First-principles data

With DFT-r2SCAN, we obtain for orthorhombic K1 Se3 Ta1 (Pna2₁) a volume of 28 Å³ per atom. Calculations on BaSi5PN9 (P1) with DFT-r2SCAN yield a volume of 12 Å³ per atom. With DFT-r2SCAN, we obtain for tetragonal Ba1 O6 Pb1 Ti2 (I4mm) a volume of 13 Å³ per atom. With DFT-PBE, we obtain for tetragonal Cu2 Y3 (P4/mbm) a volume of 24 Å³ per atom. Calculations on hexagonal B2 Fe3 W1 (P6/mmm) with DFT-PBE yield a volume of 10 Å³ per atom. Calculations on OsPtAs4 (P21/c) (no spin) with DFT-r2SCAN yield a volume of 18 Å³ per atom. As measured, K1 O4 Re1 (I41/a) has a volume of 16.92 Å³/atom (diffraction). With DFT-PBE, we obtain for tetragonal K1 O4 Re1 (I4₁/a) a volume of 18 Å³ per atom. With DFT-r2SCAN, we obtain for rhombohedral Mg1 Mo6 Se8 (R3̄) a volume of 21 Å³ per atom.